Computed values

At the optPBE-vdW level, Ga6NP2As3 (space group P3m1, trigonal) shows an atomic volume of 21.0 Å3/atom.
At the r2SCAN+SOC level, YCu2Si (space group P63/mmc) shows an atomic volume of 16.5 Å3/atom.
According to GGA-PBEsol, MgCdHg3S5 (space group R3m) has an atomic volume of 24.6 Å3/atom.
According to PET-MAD-S 1.6+D3(BJ) (machine-learned potential), In3Al2AsSb4 (space group R3m, rhombohedral) (at 2 GPa) has an atomic volume of 29.7 Å3/atom.
At the r²SCAN level, GaAl3N3As (space group Pm, monoclinic) (+1.6% uniaxial strain along [100]) shows an atomic volume of 13.3 Å3/atom.
According to r2SCAN+D3(BJ), CsRb2MgBr5 (space group Immm) (+1.5% biaxial strain in the (100) plane) has an atomic volume of 37.2 Å3/atom.
According to r²SCAN, La5YAu4Zn2 (space group I4mm) has an atomic volume of 26.1 Å3/atom.
At the r²SCAN level, BaAu2SnSe4 (space group I222) shows an atomic volume of 29.8 Å3/atom.
According to r²SCAN, CsH2P (space group Amm2, orthorhombic) has an atomic volume of 22.5 Å3/atom.
At the HSE level, LaYGaSi (space group Amm2) shows an atomic volume of 24.9 Å3/atom.
According to optPBE-vdW, C2HgN2S2 (space group C2/m, monoclinic) (at 1.5 GPa) has an atomic volume of 19.0 Å3/atom. Experiment gives C2HgN2S2 (C2/m) at ambient pressure a volume of 20.12 Å³/atom (diffraction).
At the LDA level, BaIn2Te2Se2 (space group C2, monoclinic) shows an atomic volume of 32.0 Å3/atom.
At the r²SCAN level, ZnMg3SeTe2S (space group Pm, monoclinic) shows an atomic volume of 27.7 Å3/atom.
At the r2SCAN+rVV10 level, D019 WCo3 (-1% uniaxial strain along [0001]) shows an atomic volume of 11.2 Å3/atom. As measured, unstrained WCo3 (P63/mmc) has a volume of 11.69 Å³/atom (diffraction).
According to LDA, KBrCl2 (space group P6_3/mmc, hexagonal) has an atomic volume of 36.9 Å3/atom.
According to SG4, BiTeO (space group I4/mmm, tetragonal) has an atomic volume of 23.1 Å3/atom.
According to LAK, InAl3As3P (space group P3m1, trigonal) has an atomic volume of 24.3 Å3/atom.
According to PET-MAD-S 1.6 (machine-learned potential), Pb2Sn2SeSTe2 (space group Pm, monoclinic) has an atomic volume of 31.1 Å3/atom.
At the rMS-RPBEl level, TiTaGaAl (space group Pmmm, orthorhombic) shows an atomic volume of 16.1 Å3/atom.
According to SCAN, Na2Ca2SbBi (space group P4mm, tetragonal) has an atomic volume of 35.5 Å3/atom.
At the r2SCAN+D3(BJ) level, F (space group I4/m) (at 1 GPa) (remark: doubtful) shows an atomic volume of 14.0 Å3/atom.
According to GGA-PBEsol, Ru2PtAl3 (space group P4/mmm) has an atomic volume of 13.5 Å3/atom.
At the HSE level, Rh2PdAuNi4Ge4 (space group I4mm) (+0.8% biaxial strain in the (001) plane) shows an atomic volume of 13.4 Å3/atom.
According to r²SCAN, ZrCuSn (space group P6_3mc, hexagonal) (+1.5% biaxial strain in the (0001) plane) has an atomic volume of 19.1 Å3/atom.
According to GGA-PBEsol, Hf2Mo (space group Cmcm, orthorhombic) (+2% uniaxial strain along [010]) has an atomic volume of 19.2 Å3/atom.
According to r2SCAN+D3(BJ)-ATM, InB3Sb2As2 (space group Amm2) has an atomic volume of 19.3 Å3/atom.
At the r²SCAN level, BaSr2As2 (space group P-3m1) (remark: doubtful: two programs disagree under PBEsol) shows an atomic volume of 36.6 Å3/atom.
According to GGA-PBEsol, Zr2C (space group P-3m1, trigonal) has an atomic volume of 16.9 Å3/atom.
According to PET-OMat-S (machine-learned potential), Al2BP3 (space group P3m1, trigonal) (+3% uniaxial strain along [0001]) has an atomic volume of 18.1 Å3/atom.
According to GGA-PBEsol, MgZn2SeTe2 (space group P3m1, trigonal) (+2.4% uniaxial strain along [0001]) has an atomic volume of 27.9 Å3/atom.
According to MACE-MPA-0 (machine-learned potential), zinc-blende BeS (+2% biaxial strain in the (111) plane) has an atomic volume of 14.8 Å3/atom.
According to r²SCAN, IrPt4 (space group I4/m, tetragonal) (-2% uniaxial strain along [110]) has an atomic volume of 15.0 Å3/atom.